First-principles data

Cd2TaAlB8 (space group P6/mmm) (lattice parameters set to Mg2TaAlB8 values) was studied in r²SCAN+SOC, where its calculated bandgap energy equals 0.00 eV.

BaCaAlAu2 (space group I-4m2) was studied in MS2, where its average DOS within approximately ±0.2 eV of the Fermi level equals 0.632 states/eV per atom.

Ca4AsBiO (space group I4mm) was studied in DFT (PBEsol), where its lowest optical-branch frequency at the BZ center (negative for an imaginary mode) equals 73.67 cm⁻¹.

KGaSi (space group P63/mmc) was studied in mBEEF, where its atomic volume equals 27.5 Å^3/atom.

MgZnSSe (space group Pmm2) (+2% biaxial strain in (001), no Poisson relaxation) was studied in LAK, where its elastic strain energy equals 7.724 meV atom⁻¹ and its ⟨σ∥⟩ (tension positive) equals 2.567 GPa.

Al4N3As (space group Pmm2) was studied in hybrid DFT (HSE06), where its average DOS within approximately ±0.2 eV of the Fermi level equals 0.091 states/eV per atom.

Within rev-vdW-DF2, SiP (space group R-3m) is found to have a calculated direct band gap of 1.933 eV. Measurements on SiP (Cmc21) find a band gap of 1.71 eV.

Within PBEsol+SOC, Ba4FeCoO6 (space group C2/m) is found to have a calculated bandgap energy of 0.00 eV.

Within DFT (PBEsol), InSb3P2As2 (space group Cm) is found to have a ΔEf of 0.13 eV/atom.

Within DFT (PBEsol), AgSnBi (space group F-43m) (remark: without LO-TO splitting) is found to have a highest-frequency Γ mode without LO–TO splitting of 109 cm⁻¹.

ZrRu2Si (space group Fm-3m) (under uniaxial strain of -3% in the [001] direction) was studied in PET-MAD-S 1.6 (machine-learned potential), where its atomic volume equals 14.3 Å^3/atom.

Within DFT (r2SCAN), MoAs2 (space group C2/m) is found to have an atomic volume of 17.0 Å^3/atom. Measurements on MoAs2 (C2) find a volume of 16.77 Å³/atom (diffraction).

Within DFT (r2SCAN), hexagonal Fe3Sn (under +3.6% shear between [11-20] and [0001]) (remark: without LO-TO splitting) is found to have a highest-frequency Γ mode without LO–TO splitting of 269 cm⁻¹.

Within HISS, MgIn3 (space group I4/mmm) is found to have a calculated bandgap energy of 0.00 eV.

Zr2Ta3Ir (space group R-3m) was studied in DFT (PBEsol), where its ΔEf equals -0.38 eV/atom.

Within DFT (r2SCAN), inverse perovskite Sc3InN (under uniaxial strain of -1.2% in the [110] direction) (remark: without LO-TO splitting) is found to have a highest-frequency Γ mode without LO–TO splitting of 489 cm⁻¹.

NbZr2TiN2 (space group Amm2) was studied in hybrid DFT (HSE06) (remark: doubtful: it includes the strain energy of another functional's geometry), where its ΔEf equals -1.26 eV/atom.

Within DFT-LDA, B1 MgSe ((110) in-plane biaxial strain of +1.5%) is found to have a calculated bandgap energy of 1.57 eV. Measurements on unstrained MgSe (zinc blende, F-43m) find a band gap of 4.05 eV (300 K).

Within RPA@r²SCAN, Sr3BeN2O (space group P4/mmm) is found to have a ΔEf of -1.53 eV/atom.

Within DFT-LDA, Ga5AlN4Sb2 (space group Pmm2) is found to have an atomic volume of 15.1 Å^3/atom.

Within DFT (r2SCAN), GaAs (under uniaxial strain of +4.5% in the [001] direction) is found to have an elastic strain energy of 12.64 meV atom⁻¹ and a uniaxial normal stress (compression negative) of 4.136 GPa.

Ga3Al3P2Sb4 (space group P3m1) (uniaxial [11-20] strain of +1.5%, laterally clamped) was studied in DFT (r2SCAN), where its elastic strain energy equals 1.869 meV atom⁻¹ and its uniaxial normal stress (compression negative) equals 1.576 GPa.

Within HISS, Nb3RuCN2 (space group Imm2) is found to have an average DOS within approximately ±0.2 eV of the Fermi level of 0.388 states/eV per atom.

Ga4SbAsBi2 (space group I-4) was studied in r²SCAN+SOC, where its ΔEf equals -0.14 eV/atom.